Calculated properties

Formula  Symmetry  System  Theory  Remark  Result  measured
Co2Ni2GeSi3  Pm  -  SevenNet-l3i5 (machine-learned potential)  doubtful: it relaxed to a cell whose proportions differ from the given one's by over 8%  G_Hill 47.53 GPa; Hill Young's modulus E_H 130.2 GPa  -
InP  R-3m  -  SevenNet-l3i5 (machine-learned potential)  -  G_Hill 18.05 GPa; Hill Young's modulus E_H 47.33 GPa; C11 75.78 GPa; C12 35.11 GPa; C13 19.99 GPa; C33 75.69 GPa  InP (F-43m): shear modulus 34 GPa, Young's modulus 86 GPa
antifluorite K2S  -  -  PET-OMat-S (machine-learned potential)  -  G_Hill 8.63 GPa; Hill Young's modulus E_H 22.57 GPa; C11 33.88 GPa; C12 12.46 GPa; C44 7.46 GPa  -
β′-AgZn  Pm-3m  -  PET-OMat-S (machine-learned potential)  -  G_Hill 20.40 GPa; Hill Young's modulus E_H 56.69 GPa; C11 89.83 GPa; C12 83.38 GPa; C44 53.53 GPa; VRH Poisson's ratio 0.390  C11 101.9 GPa (ultrasonic pulse-echo data of Matsuo 1980), C44 54.8 GPa (ultrasonic pulse-echo data of Matsuo 1980)
HgZnSeTe  P3m1  -  Stillinger-Weber (force field)  -  G_Hill 20.72 GPa; Hill Young's modulus E_H 55.04 GPa; C11 78.54 GPa; C12 39.66 GPa; C13 38.27 GPa; C33 91.98 GPa  -
IrCoNi2Si4  Pm  -  GFN1-xTB (tight binding)  doubtful: it relaxed to a cell whose proportions differ from the given one's by over 8%  G_Hill 51.57 GPa; Hill Young's modulus E_H 136.3 GPa  -
Mg6SSe5  P3m1  -  PET-MAD-S 1.6 (machine-learned potential)  -  G_Hill 17.47 GPa; Hill Young's modulus E_H 46.81 GPa; C11 74.79 GPa; C12 38.13 GPa; C13 35.09 GPa; C33 73.16 GPa  -
Pb3HfTi2O9  Pmm2  -  MACE-MPA-0 (machine-learned potential)  -  G_Hill 21.43 GPa; Hill Young's modulus E_H 58.34 GPa; VRH Poisson's ratio 0.361; speed of sound (longitudinal, polycrystalline) 3.454 km/s; transverse acoustic velocity v_T in polycrystalline form 1.609 km/s; elastic-constant Debye temperature T_D 224.3 K  -
diamond cubic Si  Fd-3m  -  Tersoff (force field)  -  G_Hill 51.68 GPa; Hill Young's modulus E_H 131.8 GPa; C11 142.5 GPa; C12 75.38 GPa; C44 69.02 GPa; VRH Poisson's ratio 0.275  shear modulus 66.2 GPa, Young's modulus 179 GPa (single crystal, 298 K, whisker), C11 167.4 GPa (diamond structure, elastic wave velocity), C12 63.93 GPa (298 K), C44 80 GPa (cubic), Poisson's ratio 0.22 (diamond, single crystal)
Cd3Mg3SSe5  P3m1  -  SevenNet-l3i5+D3(BJ) (machine-learned potential)  -  G_Hill 14.32 GPa; Hill Young's modulus E_H 39.24 GPa; C11 70.97 GPa; C12 43.57 GPa; C13 36.75 GPa; C33 76.33 GPa  -
Ga3RuC4  Immm  -  MACE-MPA-0 (machine-learned potential)  -  G_Hill 40.38 GPa; Hill Young's modulus E_H 107.9 GPa  -
Na2InSn  P63/mmc  -  MACE-MPA-0 (machine-learned potential)  -  G_Hill 3.88 GPa; Hill Young's modulus E_H 10.95 GPa; C11 32.02 GPa; C12 28.69 GPa; C13 11.83 GPa; C33 25.44 GPa  -
zinc-blende BN  -  -  GFN1-xTB (tight binding)  -  G_Hill 359.4 GPa; Hill Young's modulus E_H 824.7 GPa; C11 752.0 GPa; C12 208.6 GPa; C44 433.4 GPa  shear modulus 399 GPa (zincblende, single crystal, Brillouin scattering), Young's modulus 850 GPa (cubic, ceramic, 298 K), C11 820 GPa, C12 190 GPa, C44 480 GPa
SnGe  P63mc  -  PET-OMAD-S (machine-learned potential)  -  G_Hill 24.44 GPa; Hill Young's modulus E_H 62.59 GPa; C11 79.96 GPa; C12 31.38 GPa; C13 28.51 GPa; C33 91.33 GPa  -
Rb6InAlO6  Cm  -  SevenNet-l3i5 (machine-learned potential)  -  G_Hill 8.79 GPa; Hill Young's modulus E_H 24.17 GPa  -
PdPt  P4/mmm  at the lattice parameters of NiPt  SevenNet-0 (machine-learned potential)  -  G_Hill 91.69 GPa; Hill Young's modulus E_H 258.6 GPa; C11 610.7 GPa; C12 357.5 GPa; C13 471.7 GPa; C33 502.4 GPa  -